As measured, unstrained MoBaP2O8 (C2/m) has a volume of 14.06 Å³/atom (diffraction). MACE-MPA-0 (machine-learned potential) predicts that yavapaiite-type MoBaP2O8 (+2% uniaxial strain along [001]) has a mean atomic volume of 15 Å³ per atom. DFT (PBEsol) gives NaBiS2 (sodium bismuth sulfide) (R-3m) (at 1.5 GPa) a volume change of -3.192 %. DFT (PBE) predicts that MoTi4N5 (R-3m) (-2% biaxial strain in the (0001) plane) has an a of 2.936 angstrom, a length of lattice vector c of 38.02 angstrom, a crystal density of 6.272 g cm⁻³, a mean distance to the closest neighbouring atom of 2.105 angstrom, a minimum distance from Ti to its nearest neighbors of 2.084 angstrom and a longest Ti bond length in the first coordination shell of 2.113 angstrom. SevenNet-0 (machine-learned potential) predicts that GeSnO3 (Amm2) has a lowest zone-center optical phonon frequency (negative if imaginary) of -224.2 cm-1. DFT (r2SCAN) gives Al4PbMgO8 (F-43m) a lowest zone-center optical phonon frequency (negative if imaginary) of 151.5 cm-1. DFT (PBE) predicts that Pt2PdRuGe4 (Pm) (remark: doubtful: it includes the strain energy of another functional's geometry) has a formation energy from the elements of -0.4 eV per atom. revPBE gives TaC (P63mc) an average DOS within approximately ±0.4 eV of the Fermi level of 0.368 states/eV per atom. SCAN gives WNb5C3B3 (P3m1) (at 7.5 GPa) an average DOS within approximately ±0.4 eV of the Fermi level of 0.406 states/eV per atom. PW91 predicts that CoP4 (Immm) has a calculated E_g of 0.0 eV. DFT-LDA gives TaTi3Si4 (Pmmm) an average DOS within approximately ±0.2 eV of the Fermi level of 0.576 states/eV per atom. DFT-LDA gives Pb2ZrTiO6 (PZT 50/50) (Imm2) (+2.25% shear strain between [001] and [010]) a calculated E_g^dir of 2.712 eV. DFT (PBEsol) gives PtMnP (F-43m) (remark: without LO-TO splitting) an ω_max(Γ) of 229 cm-1. DFT (PBE) gives Al2LuN3 (Immm) a crystal density of 7.205 g cm⁻³, a mean distance to the closest neighbouring atom of 2.072 angstrom, an a of 3.025 angstrom, a unit-cell parameter b of 4.529 angstrom, a length of lattice vector c of 9.117 angstrom and a ⟨d⟩ from the Al site to its 6 NNs of 2.144 angstrom. In experiments on BaTiO3 (Amm2), a = 3.983, b = 5.675, c = 5.695 Å (diffraction, on the paper's own axes). In experiments on BaTiO3 (P4mm), the density is 6.01 g/cm³ (ceramic, sintered, made by direct writing, near full density). DFT (PBEsol) predicts that BaTiO3 (Amm2) has a crystal density of 6.058 g cm⁻³, a mean distance to the closest neighbouring atom of 2.067 angstrom, an a of 3.956 angstrom, a unit-cell parameter b of 5.673 angstrom, a length of lattice vector c of 5.696 angstrom and a shortest interatomic distance involving Ti of 1.864 angstrom. GFN1-xTB (tight binding) gives MgTi4O8 (R-3m) a mean atomic volume of 10 Å³ per atom. PET-OMAD-S (machine-learned potential) predicts that VTa3O10 (Pm) (at 3 GPa) has a mean atomic volume of 13 Å³ per atom.